[DFT-LDA] B20 manganese monogermanide(001), 9.2 Å thick: vacuum work function = 4.54 eV
[PET-OMat-S (machine-learned potential)] Pt6NiPdSi8 (No. 8): incompressibility = 168 GPa
[WC] In3AlPSb3 (No. 38): average volume per atom = 31.2 Å³/atom
[r²SCAN] ZrTi4N5(001) (No. 71), 15.1 Å thick: vacuum work function = 2.88 eV
[HSE06@PBE] cesium hexafluorohafnate (No. 147), neutral missing F atom, cell size N_atoms = 27: computed widest DOS gap near the Fermi level EF = 7.120 eV, computed energy gap between occupied and unoccupied states = 1.719 eV, total spin moment per cell = 1 Bohr magnetons, highest spin moment of any atom = 0.210 Bohr magnetons
[GGA-PBEsol] In2GaN3(11-20) (No. 156), 5.1 Å thick: IP = 5.16 eV
[LAK] GeSi3O8 (C2): computed widest DOS gap near the Fermi level EF = 5.499 eV, computed energy gap between occupied and unoccupied states = 5.499 eV
[PBEsol+D3(BJ)] Sn2SSe3 (P21/m), sheet, 3 layers: directional harmonic mean hole mass ⟨1/mh*⟩⁻¹ = 0.364 m_0
[PET-OMat-S (machine-learned potential)] TiNiSi4 (No. 166) (remark: without LO-TO splitting): highest phonon wavenumber at q = 0 (without LO–TO splitting) = 391 cm-1
[GGA-PBE] In4GaP5 (No. 160) (remark: doubtful: it includes the strain energy of another functional's geometry): formation energy = -0.26 eV per atom
[GGA-PBEsol] Nb, (001) film, about 12 Å thick, with Fe for the outermost Nb: density of states N(E) averaged over approximately EF ± 0.2 eV = 1.452 states/eV per atom, spin polarization P close to the Fermi level = -19.44 %, highest spin moment of any atom = 2.237 Bohr magnetons
[PBEsol+D3(BJ)] CdZnTe2 (No. 160), neutral Cd on the Te site (next to 3 Cd and 1 Zn), 28-atom supercell, referenced to the pure elements (remark: doubtful: it includes the strain energy of another functional's geometry): formation enthalpy = 3.50 eV
[r²SCAN] Na3BiO4(100) (No. 121), 5.2 Å thick: IP = 6.06 eV
[GGA-PBE] rock-salt scandium antimonide(001), 8.8 Å thick: specific surface energy = 0.54 J/m2
[PET-OMAD-S (machine-learned potential)] PbCdTe2 (No. 31) (remark: doubtful: it relaxed to a cell whose proportions differ from the given one's by over 8%): lowest ω_opt(Γ) (< 0 if imaginary) = 21.93 cm-1
[GGA-PBE] LaYGa2O6 (No. 155): maximum zone-centre phonon frequency ω_max of the modelled cell = 664.9 cm-1
[GGA-PBEsol] MoSi2-type Hf2Cu, substitutional Co on the Cu site, 1-in-9 doping, with -0.8% equibiaxial strain parallel to (001): energy of substitution = -0.26 eV
[PBE+D3] AuAlSe2 (No. 31), two-dimensional (2D) nanosheet, layer number N = 1 (remark: doubtful): electron affinity χ = 4.50 eV
[GGA-PBE] β-brass (CuZn): average volume per atom = 13.1 Å³/atom; vs experimental value: volume = 12.77 Å³/atom (diffraction)
[GGA-PBEsol] iron triantimonide (No. 204), substitutional Bi on the Sb site, substitution level 1/24 (remark: doubtful: it includes the strain energy of another functional's geometry): energy of substitution = 0.39 eV
[GGA-PBE] Ti2CrSi6 (C222), (001) surface, 6.4 Å film (remark: doubtful): vacuum work function = 3.56 eV
[r²SCAN] L10 NiFe (No. 123), neutral missing Ni atom, cell size N_atoms = 32: density of states N(E) averaged over approximately EF ± 0.4 eV = 0.595 states/eV per atom, spin polarization P close to the Fermi level = -57.45 %, total spin moment per cell = 55.48 Bohr magnetons, highest spin moment of any atom = 2.931 Bohr magnetons
[vdW-DF-cx] LaBiFe2O6 (No. 146): density of states N(E) averaged over approximately EF ± 0.4 eV = 0.441 states/eV per atom, spin polarization P close to the Fermi level = -89.16 %, highest spin moment of any atom = 3.477 Bohr magnetons
[DFT-LDA] As, Se substituting for As in a sheet, under +2% of biaxial strain in its plane, 1 in 32: energy of substitution = 0.75 eV